{"compound": "V2Ti5", "space_group": "I4/mmm", "method": "PET-OMat-S (machine-learned potential)", "heat of formation [eV/atom]": 0.06}
{"compound": "PtTa2Si2", "space_group": "Immm", "method": "DFT (PBEsol)", "heat of formation [eV/atom]": -0.67}
{"compound": "CuLiRbP", "space_group": "P21/m", "method": "hybrid DFT (HSE06)", "heat of formation [eV/atom]": -0.47}
{"compound": "Mn4Nb4As7", "space_group": "Fmm2", "method": "DFT (PBE)", "heat of formation [eV/atom]": -0.28}
{"compound": "BiAgSrBa", "space_group": "F-43m", "method": "r2SCAN+rVV10", "heat of formation [eV/atom]": -0.74}
{"compound": "LuCo", "space_group": "Cmcm", "method": "MS-PBEl", "heat of formation [eV/atom]": -0.16}
{"compound": "Ge4S3Te", "space_group": "C2/c", "method": "DFT (PBEsol)", "heat of formation [eV/atom]": -0.19}
{"compound": "LaScAg2Cd2Sb4", "space_group": "P3m1", "method": "hybrid DFT (HSE06)", "heat of formation [eV/atom]": -0.55}
{"compound": "BiSnCd2Au", "space_group": "P3m1", "method": "DFT (r2SCAN)", "heat of formation [eV/atom]": 0.03}
{"compound": "WHf2S2Se4", "space_group": "P3m1", "method": "r2SCAN+D3(BJ)", "heat of formation [eV/atom]": -1.09}
{"compound": "Al4NiGd2Si2", "space_group": "I4/mmm", "method": "MACE-MPA-0 (machine-learned potential)", "heat of formation [eV/atom]": -0.62}
{"compound": "VRuNiSi3", "space_group": "R3m", "method": "DFT (PBEsol)", "heat of formation [eV/atom]": -0.38}
{"compound": "SiSb4S7", "space_group": "P-3m1", "method": "rev-vdW-DF2", "heat of formation [eV/atom]": -0.31}
{"compound": "Ni4FeMn3", "space_group": "I4/mmm", "method": "DFT (r2SCAN)", "remark": "doubtful: it includes the strain energy of another functional's geometry", "heat of formation [eV/atom]": -0.19}
{"compound": "In2Sc2YN5", "space_group": "I4/mmm", "method": "DFT (r2SCAN)", "heat of formation [eV/atom]": -1.22}
{"compound": "NbSi", "space_group": "Cmmm", "method": "DFT (PBEsol)", "heat of formation [eV/atom]": -0.41}
{"compound": "cubic perovskite NiLaO3", "method": "r2SCAN+rVV10", "remark": "doubtful: it includes the strain energy of another functional's geometry", "heat of formation [eV/atom]": -2.56}
{"compound": "ZrHf5Se3", "space_group": "R3", "method": "DFT (r2SCAN)", "heat of formation [eV/atom]": -0.88}
{"compound": "NbO2", "space_group": "Pbca", "method": "hybrid DFT (HSE06)", "heat of formation [eV/atom]": -2.51, "observed": "NbO2 (I41/a): formation enthalpy -796.2 kJ/mol, or -2.751 eV/atom (298 K)"}
{"compound": "FeTi3Te6", "space_group": "R-3", "method": "DFT (LDA)", "heat of formation [eV/atom]": -0.61}
{"compound": "B5Al2As3Sb4", "space_group": "R3m", "method": "DFT (PBEsol)", "heat of formation [eV/atom]": 0.34}
{"compound": "Fe5S6", "space_group": "P-31c", "method": "DFT (PBEsol)", "heat of formation [eV/atom]": -0.50}
{"compound": "WSe3", "space_group": "P-421m", "method": "r2SCAN+rVV10", "remark": "doubtful: it includes the strain energy of another functional's geometry", "heat of formation [eV/atom]": 0.24}
{"compound": "AlGaNi2CoFeZr2", "space_group": "Pmm2", "method": "DFT (PBEsol)", "heat of formation [eV/atom]": -0.49}
{"compound": "Hf2Se", "space_group": "P63/mmc", "method": "RPA@r2SCAN", "heat of formation [eV/atom]": -0.92}
{"compound": "Mn2BaSi2", "space_group": "I4/mmm", "method": "vdW-DF2", "remark": "doubtful: it includes the strain energy of another functional's geometry", "heat of formation [eV/atom]": -0.21}
{"compound": "ordered InP0.5As0.5", "space_group": "R-3m", "method": "DFT (r2SCAN)", "heat of formation [eV/atom]": -0.23}
{"compound": "AlGa4In3As8", "space_group": "Pm", "method": "WC", "remark": "doubtful: it includes the strain energy of another functional's geometry", "heat of formation [eV/atom]": -0.26}
{"compound": "Au3Pt4Cr", "space_group": "I4/mmm", "method": "MACE-MPA-0 (machine-learned potential)", "heat of formation [eV/atom]": -0.03}
{"compound": "Mg4Nb2O9", "space_group": "P321", "system": "P321 order with 8% unlike pairs", "method": "MACE-MPA-0 (machine-learned potential)", "heat of formation [eV/atom]": -2.73, "observed": "Mg4Nb2O9 (P-3c1): formation enthalpy -4424 kJ/mol (powder, DSC heat of reaction of MgO with Nb2O5)"}
{"compound": "Zn4CdMgS6", "space_group": "Cm", "method": "MACE-MPA-0 (machine-learned potential)", "heat of formation [eV/atom]": -0.88}
{"compound": "TiSSe", "space_group": "Cm", "method": "optB88-vdW", "remark": "doubtful: it includes the strain energy of another functional's geometry", "heat of formation [eV/atom]": -1.34}